{"compound": "ZrSi2", "space_group": "Cmcm", "method": "r²SCAN", "mean atomic volume [Å³ per atom]": 16.8, "observed": "volume 16.79 Å³/atom (diffraction)"}
{"compound": "CsRb2Au3As2", "space_group": "R-3m", "method": "r²SCAN", "mean atomic volume [Å³ per atom]": 31.2}
{"compound": "Cd2SeS", "space_group": "P3m1", "system": "3 + 3 superlattice", "method": "PET-OMAD-S (machine-learned potential)", "mean atomic volume [Å³ per atom]": 26.4}
{"compound": "Lu6Al2CO", "space_group": "P4/mmm", "system": "1 + 1 superlattice", "method": "GGA-PBEsol", "mean atomic volume [Å³ per atom]": 19.7}
{"compound": "BaSr2SnO", "space_group": "P4/mmm", "method": "GGA-PBEsol", "mean atomic volume [Å³ per atom]": 28.2}
{"compound": "CsBrCl2", "space_group": "R-3m", "method": "HSE", "mean atomic volume [Å³ per atom]": 35.2}
{"compound": "AgCuAuBr4", "space_group": "I-4", "method": "r²SCAN", "mean atomic volume [Å³ per atom]": 27.7}
{"compound": "PtAuNiGa", "space_group": "P4/mmm", "system": "superlattice, 2/2 stacking", "method": "GGA-PBEsol", "mean atomic volume [Å³ per atom]": 14.1}
{"compound": "ordered TaZrInAl0.5Ga0.5", "space_group": "P4mm", "system": "superlattice, 1/1 stacking", "method": "HSE", "mean atomic volume [Å³ per atom]": 19.0}
{"compound": "AuIn2", "space_group": "P6_3/mmc", "method": "r²SCAN", "mean atomic volume [Å³ per atom]": 23.4, "observed": "AuIn2 (Fm-3m): volume 22.91 Å³/atom (diffraction)"}
{"compound": "Ni2CuAuSn8", "space_group": "P4/mmm", "system": "superlattice, 1/1 stacking", "method": "r²SCAN", "mean atomic volume [Å³ per atom]": 21.9}
{"compound": "CuHg2GaS4", "space_group": "I-42m", "method": "r²SCAN", "mean atomic volume [Å³ per atom]": 22.1}
{"compound": "TaRh", "space_group": "P4/mmm", "method": "r²SCAN", "mean atomic volume [Å³ per atom]": 15.7}
{"compound": "Ba2SnPbO6", "space_group": "P4/mmm", "system": "superlattice, 2/2 stacking", "method": "GGA-PBEsol", "mean atomic volume [Å³ per atom]": 14.8}
{"compound": "LaPtGaN", "space_group": "P4/nmm", "method": "r²SCAN", "mean atomic volume [Å³ per atom]": 17.7}
{"compound": "TiV3", "space_group": "P4/nmm", "method": "r2SCAN+D3(BJ)", "mean atomic volume [Å³ per atom]": 13.9}